{"formula": "zinc oxide", "sg": "P3m1", "case": "+3.6% biaxial strain in the (0001) plane, other dimensions held", "experiment": "unstrained ZnO (phase not stated): band gap = 3.4 eV (Zn-excess phosphor)", "xc": "M08-HX", "calculated bandgap [eV]": 5.6}
{"formula": "YGaH4F2", "sg": "I4/mmm", "xc": "PBEsol", "minimum optical phonon frequency ω_min at the Γ point (imaginary modes negative) [1/cm]": -253.2}
{"formula": "CaIn2Po4", "sg": "I422", "xc": "PET-MAD-S 1.6 (machine-learned potential)", "E_form [eV per atom]": -0.6}
{"formula": "BaPdGa", "sg": "P21/c", "xc": "r²SCAN+SOC", "DOS within ~0.4 eV of EF [states/eV per atom]": 0.595}
{"formula": "Rh2GeAs", "sg": "Pmc21", "xc": "TM", "DOS within ~0.2 eV of EF [states/eV per atom]": 0.185}
{"formula": "pyrite-type magnesium ditelluride", "sg": "Pa-3", "xc": "PBEsol", "remark": "without LO-TO splitting", "highest Γ-point phonon frequency [1/cm]": 226}
{"formula": "Mg2Co2Ga3", "sg": "C2/m", "case": "-1% biaxial strain in the (001) plane", "xc": "r2SCAN", "mean atomic volume [Å3/atom]": 15}
{"formula": "Na2MgI4", "sg": "Cmmm", "xc": "PBEsol", "incompressibility [GPa]": 13}
{"formula": "MgCu2WN4", "sg": "I-42m", "xc": "r2SCAN", "theoretical density [g/cm3]": 6.776, "mean distance to the closest neighbouring atom [Å]": 1.932, "cell length a [Å]": 4.635, "c-axis length [Å]": 8.925, "mean Cu-site bond distance (CN = 4) [Å]": 1.998}
{"formula": "Cr3Ru", "sg": "Cmcm", "xc": "PBEsol", "remark": "doubtful", "DOS within ~0.2 eV of EF [states/eV per atom]": 1.094, "degree of spin polarisation around EF [%]": 6.91, "maximum spin magnetic moment on a single atom [μ_B]": 0.823}
{"formula": "TiO2(B)", "sg": "C2/m", "case": "+1% uniaxial strain along [100]", "experiment": "unstrained TiO2 (anatase, I41/amd): electron mass = 1 m_e (approximate)", "xc": "PBEsol", "average electron effective mass [m₀]": 2.03}
{"formula": "ZrB12", "sg": "Fm-3m", "experiment": "band gap = 0 eV (a metal, no gap)", "xc": "r2SCAN", "calculated bandgap [eV]": 0.0}
{"formula": "TeBr3", "sg": "Cm", "xc": "rev-vdW-DF2", "mean atomic volume [Å3/atom]": 34}
{"formula": "Fe3Ni5", "sg": "P4/mmm", "case": "on the lattice of Pt3Ni5", "xc": "PBEsol", "mean distance to the closest neighbouring atom [Å]": 2.550, "mean Fe-site bond distance (CN = 12) [Å]": 2.590}
{"formula": "Sn4GeTe5", "sg": "I4/mmm", "case": "+3% uniaxial strain along [001], other dimensions held", "xc": "PBEsol", "ΔE vs. the undeformed cell [meV/atom]": 9.992, "uniaxial stress (+ tensile, − compressive) [GPa]": 3.376}
{"formula": "hcp Co", "sg": "P63/mmc", "case": "-1.6% uniaxial strain along [1-100]", "experiment": "unstrained Co (hcp, P63/mmc): saturation moment per atom = 1.715 μB (0 K)", "xc": "PBEsol+SOC", "total magnetic moment per atom [Bohr magnetons per atom]": 1.5}